Calculated properties

hexagonal Nb$_{2}$Ga (No. 189) by r2SCAN-L => E$_{f}$ -0.23 eV atom⁻¹
rhombohedral In$_{2}$Al$_{2}$NSb$_{3}$ (No. 160) by r2SCAN => cell volume per atom 27.0 Å^3/atom
rhombohedral PbCrF$_{6}$ (No. 148), on the lattice of CaCrF6 by MS-B86bl => D(E) averaged from about 0.2 eV below to about 0.2 eV above E$_{F}$ 0.811 states/eV per atom, spin polarisation in the vicinity of the Fermi level 100 %, largest atomic spin magnetic moment 2.023 Bohr magnetons
orthorhombic Ti$_{2}$WAl$_{5}$ (No. 25) by HSE06 => elastic-constant Debye temperature T$_{D}$ 495.3 K
orthorhombic Ba$_{2}$Ir$_{2}$Zn (No. 71) by PET-OMat-S (machine-learned potential) (remark: without LO-TO splitting) => highest phonon wavenumber at q = 0 (without LO–TO splitting) 170 cm^-1
monoclinic Tl$_{3}$In$_{2}$I$_{5}$ (No. 12) by PBEsol => cell volume per atom 40.2 Å^3/atom
orthorhombic TiNiAl$_{4}$ (No. 38) by r2SCAN+rVV10 => E$_{f}$ -0.40 eV atom⁻¹
tetragonal YAg$_{2}$Zn$_{2}$ (No. 139), -2.4% biaxial strain in the (110) plane by r2SCAN+D3(BJ)-ATM+SOC => D(E) averaged from about 0.2 eV below to about 0.2 eV above E$_{F}$ 0.499 states/eV per atom
rhombohedral NaOsO$_{3}$ (No. 167) by CHGNet 0.3.0 (machine-learned potential) (remark: without LO-TO splitting) => highest phonon wavenumber at q = 0 (without LO–TO splitting) 630 cm^-1
hexagonal PdCu$_{5}$ (No. 189), on the lattice of PdZn5 by BEEF-vdW => D(E) averaged from about 0.2 eV below to about 0.2 eV above E$_{F}$ 0.372 states/eV per atom
tetragonal HfAu$_{2}$Mg (No. 123) by HSE06 => E$_{f}$ -0.51 eV atom⁻¹
orthorhombic ordered In$_{0.5}$Ga$_{0.5}$As$_{0.5}$Sb$_{0.5}$ (No. 25) by N12 => lowest ω$_{opt}$(Γ) (< 0 if imaginary) 36.26 cm^-1
cubic GeF$_{4}$ (No. 217) by vdW-DF-cx => cell volume per atom 16.9 Å^3/atom; vs measured: volume 16.50 Å³/atom (diffraction)
HfTiOS (R3m) by HSE06 => computed E$_{g}$ 0.00 eV
tetragonal Cs$_{2}$ScCl$_{5}$ (No. 123) by r2SCAN+D3(BJ)-ATM+SOC (remark: doubtful) => m$_{h}$* (harmonic average over directions) 1.763 m_0
CaB2HfO6 (R-3c) by AM05 => m$_{h}$* (harmonic average over directions) 2.045 m_0